Computed values

With MACE-MPA-0 (machine-learned potential), we obtain for intermetallic TiRh$_3$In$_2$ [P4/mmm, tetragonal] (remark: without LO-TO splitting) a highest zone-center phonon frequency of 200 cm⁻¹.
With DFT (PBEsol), we obtain for the magnesium copper zinc selenide MgCuZn$_2$Se$_4$ [I$\bar{4}$2m, tetragonal] (remark: without LO-TO splitting) a highest zone-center phonon frequency of 278 cm⁻¹.
With PET-OMat-S (machine-learned potential), we obtain for ScRu2RhB2 [Cmmm] (remark: without LO-TO splitting) a highest zone-center phonon frequency of 654 cm⁻¹.
Calculations on SrCuO$_6$I [P312, trigonal] (+0.75% uniaxial strain along [1-100]) with HISS (remark: without LO-TO splitting) yield a highest zone-center phonon frequency of 778 cm⁻¹.
Calculations on Al$_2$B$_3$N$_5$ [R3m, rhombohedral] (-0.75% biaxial strain in the (0001) plane) with r2SCAN meta-GGA (remark: without LO-TO splitting) yield a highest zone-center phonon frequency of 1231 cm⁻¹.
Calculations on 3R-AgInO$_2$ (-2.4% uniaxial strain along [1-100]) with HSEsol (remark: without LO-TO splitting) yield a highest zone-center phonon frequency of 642 cm⁻¹. Experimentally, unstrained AgInO2 (3-layer polytype, R-3m) has a highest zone-centre phonon of 614 cm⁻¹ (powder, Raman).
Calculations on Cd$_3$GeN [Pm$\bar{3}$m, cubic] (on the lattice of Mg3GeN) with PET-MAD-S 1.6 (machine-learned potential) (remark: without LO-TO splitting) yield a highest zone-center phonon frequency of 602 cm⁻¹.
With HSE06 hybrid DFT, we obtain for Au2CrO2 [P-3m1] (remark: without LO-TO splitting) a highest zone-center phonon frequency of 602 cm⁻¹.
With PET-OMAD-S (machine-learned potential), we obtain for SrZn2In [F-43m] (remark: without LO-TO splitting) a highest zone-center phonon frequency of 169 cm⁻¹.
With DFT (PBEsol), we obtain for NiSn [Cmcm] (remark: without LO-TO splitting) a highest zone-center phonon frequency of 236 cm⁻¹.
Calculations on the calcium mercury germanide Ca$_2$HgGe [Fm$\bar{3}$m, cubic] with HSE06 hybrid DFT (remark: without LO-TO splitting) yield a highest zone-center phonon frequency of 181 cm⁻¹.
With HSE12s, we obtain for intermetallic Au$_3$SnBi$_2$ [I4/mmm, tetragonal] (remark: without LO-TO splitting) a highest zone-center phonon frequency of 117 cm⁻¹.
With WC, we obtain for LiSrZnF6 [P312] (+1.5% biaxial strain in the (0001) plane, other dimensions held) (remark: without LO-TO splitting) a highest zone-center phonon frequency of 436 cm⁻¹.
With SevenNet-0 (machine-learned potential), we obtain for SnGeSi$_6$ [Pmm2, orthorhombic] (remark: without LO-TO splitting) a highest zone-center phonon frequency of 420 cm⁻¹.
With DFT (PBEsol), we obtain for intermetallic Pt$_3$Ag$_2$Cu [P$\bar{3}$m1, trigonal] (remark: without LO-TO splitting) a highest zone-center phonon frequency of 242 cm⁻¹.
With HSE06 hybrid DFT, we obtain for intermetallic YNiAuZn [R3m, rhombohedral] (+0.75% biaxial strain in the (0001) plane) (remark: without LO-TO splitting) a highest zone-center phonon frequency of 193 cm⁻¹.